RbScS₂ [P6₃/mmc] by HSE06 => computed minimum direct energy gap 3.737 eV
CsAgSnCl6 [P312] by rSCAN => computed minimum direct energy gap 2.312 eV
HfPt2S2Se4 [C2/m] by SCAN+rVV10 => computed minimum direct energy gap 1.379 eV
ZrGeO₄ [I4₁/a], under biaxial strain of +1.5% in the (001) plane by v2-sregTM => computed minimum direct energy gap 4.088 eV
BiF3 [Cmcm] by r2SCANh => computed minimum direct energy gap 6.245 eV
Ga₂AlBP₄ [Amm2], -4.5% uniaxial strain parallel to [010] by HSE06 => computed minimum direct energy gap 1.503 eV
Mg₃Te₂S [Cc], at 1.5 GPa by HISS => computed minimum direct energy gap 3.685 eV
Zr₃GeO₈ [I-42m], [001], [110] shear strain component = +1.5% by HSE06 => computed minimum direct energy gap 5.924 eV
CsHO [Cmc2₁], (001) plane strained biaxially by +3%, remaining dimensions unchanged by evGW0@r2SCAN => computed minimum direct energy gap 6.320 eV
ordered Sn₀.₁₂₅Si₀.₈₇₅ [Pmm2], at 1 GPa by r2SCAN => computed minimum direct energy gap 0.555 eV
CsBa₂O₆At [R-3] by HSE06 => computed minimum direct energy gap 3.453 eV, directional harmonic mean hole mass ⟨1/m_h*⟩⁻¹ 1.785 m_0, polycrystalline shear modulus in the Voigt-Reuss-Hill approximation 18.38 GPa, Young's modulus (Voigt–Reuss–Hill average) 48.31 GPa, C11 86.50 GPa, C12 39.70 GPa
NaInW₂O₈ [P-3m1] by HSE06 => computed minimum direct energy gap 6.279 eV
cubic Cs2NaAlF6 [Fm-3m], +2% biaxial strain in the (001) plane by WC => computed minimum direct energy gap 6.706 eV
2H-GaP by CAM-B3LYP => computed minimum direct energy gap 4.843 eV [lab value: GaP (P63mc): band gap = 2.19 eV (nanostructure, film, 10 K, photoluminescence excitation)]
AuPS2 [Pm], -1% biaxial strain in the (100) plane by vdW-DF2 => computed minimum direct energy gap 0.710 eV
LuScO₂S [P4mm] by HSE06 => computed minimum direct energy gap 4.284 eV
LiCaCO₃F [P-6m2] by GW (G₀W₀@r2SCAN) => computed minimum direct energy gap 6.796 eV
Sr₃SeO₆ [R-3] by r2SCAN0 => computed minimum direct energy gap 6.011 eV
NaIrTe₂ [P6₃/mmc], under biaxial strain of +0.75% in the (0001) plane by HSE06 => computed minimum direct energy gap 1.213 eV, energy relative to the unstrained structure 1.271 meV per atom, average in-plane stress (σ_xx + σ_yy)/2 (tensile > 0) 1.039 GPa
BaSe₃ [P-42₁m] by sX-LDA => computed minimum direct energy gap 1.625 eV [lab value: smallest direct gap = 1.7 eV (powder, optical absorption edge)]
Ag₂PbBr₄ [C2/m], under biaxial strain of +0.75% in the (010) plane by PBEsol => computed minimum direct energy gap 2.405 eV
FrAu₂CuSe₂ [C2/m], +1% uniaxial strain parallel to [010] by HSE06 => computed minimum direct energy gap 2.427 eV
half-Heusler ZrCoBi, +1% uniaxial strain parallel to [110] by DSH+SOC => computed minimum direct energy gap 1.426 eV
BiPTe₂I₂ [Pm] by r2SCAN0 => computed minimum direct energy gap 1.824 eV